{"formula": "Sc₂O₃", "sg": "P6₃/mmc, hexagonal", "case": "cell parameters taken from In₂O₃", "xc": "r2SCAN", "remark": "without LO-TO splitting", "highest-frequency Γ mode without LO–TO splitting [cm⁻¹]": 600, "measured": "unstrained Sc2O3 (Ia-3): highest zone-centre phonon = 669 cm⁻¹ (powder, Raman)"}